Q: What does PBEsol give for trigonal Mg$_{2}$Cd$_{3}$Zn$_{3}$O$_{8}$ in P3m1, trigonal (+2.4% uniaxial strain along [0001], other dimensions held)?
A: The average nearest-neighbour interatomic distance is 2.022 Å, the minimum first-shell coordination distance d$_{min}$ of Zn is 1.964 Å and the maximum distance from Zn to its first-shell neighbors is 2.035 Å.

Task: estimate the PBEsol result for a 2D form of ordered WS$_{1.5}$Se$_{0.5}$ (+1% uniaxial strain in its plane, at right angles to a shortest lattice vector).
Answer: calculated bandgap 1.8 eV

Measurements on Cs2AgSbCl6 (Fm-3m) find a = 10.713 Å (powder X-ray diffraction).
Q: What does PBE give for double perovskite Cs2AgSbCl6 in Fm-3m?
A: The a-axis length is 10.84 Å, the mass per unit volume is 3.688 g/cm³ and the average nearest-neighbour interatomic distance is 2.916 Å.

In experiments on unstrained Mo3InTe3 (P63/m), the band gap is 0 eV (a metal, no gap).
Q: What does AM05 give for hexagonal Mo$_{3}$InTe$_{3}$ in P6$_{3}$/m, hexagonal (+2% uniaxial strain along [11-20], other dimensions held)?
A: The calculated bandgap is 0.0 eV.

Task: estimate the PBE result for SrBr2 in Fm-3m (on the lattice of SrCl2).
Answer: polycrystalline shear modulus in the Voigt-Reuss-Hill approximation 14.21 GPa, Young's modulus E in the Hill approximation 39.32 GPa, second-order elastic constant C$_{11}$ 96.98 GPa, second-order elastic constant C$_{12}$ 35.95 GPa and second-order elastic constant C$_{44}$ 8.04 GPa

Task: estimate the MACE-MPA-0 (machine-learned potential) result for Hg5S3Se2 in R3m.
Answer: lowest ω$_{opt}$(Γ) (< 0 if imaginary) 16.82 cm-1

Task: estimate the PBEsol result for tetragonal Ba$_{2}$HfO$_{4}$ in I4/mmm, tetragonal (-3% uniaxial strain along [001]).
Answer: strain-induced change in total energy 9.187 meV atom⁻¹ and stress along the uniaxial loading direction (positive for tension) -5.988 GPa

Q: What does AM05 give for hexagonal InSn in P6$_{3}$/mmc, hexagonal?
A: The E$_{f}$ is 0.1 eV per atom.

Task: estimate the PBE result for trigonal TiCo$_{3}$Al$_{2}$ in P$\bar{3}$m1, trigonal.
Answer: mean atomic volume 12 Å^3/atom

Task: estimate the AM05 result for tetragonal BaTiO$_{3}$ in I4/m, tetragonal (+2% biaxial strain in the (001) plane, other dimensions held).
Answer: directionally averaged hole effective mass (harmonic mean) 2.255 m₀

Task: estimate the SevenNet-0 (machine-learned potential) result for rhombohedral CuTlF$_{4}$ in R$\bar{3}$m, rhombohedral.
Answer: E$_{f}$ -1.5 eV per atom

Q: What does PET-OMAD-S (machine-learned potential) give for rhombohedral MgZnSSe in R3m, rhombohedral?
A: The second-order elastic constant C$_{44}$ is 34.85 GPa.

Q: What does GW (G0W0@LDA) give for tetragonal ordered Sc$_{0.5}$Al$_{0.5}$N in P4/mmm, tetragonal?
A: The calculated bandgap is 1.7 eV.

In the lab, unstrained Nb3Sb (Pm-3n) shows a volume of 18.19 Å³/atom (diffraction).
Q: What does LDA give for cubic Nb$_{3}$Sb in Pm$\bar{3}$n, cubic (-3.6% biaxial strain in the (001) plane)?
A: The mean atomic volume is 17 Å^3/atom.

Q: What does PET-OMAD-S (machine-learned potential) give for GeSiO4 in P21/c (-1% uniaxial strain along [100])?
A: The mean atomic volume is 9 Å^3/atom.

Q: What does PBE give for Sc3TlN in Pm-3m?
A: The lowest ω$_{opt}$(Γ) (< 0 if imaginary) is 123.4 cm-1.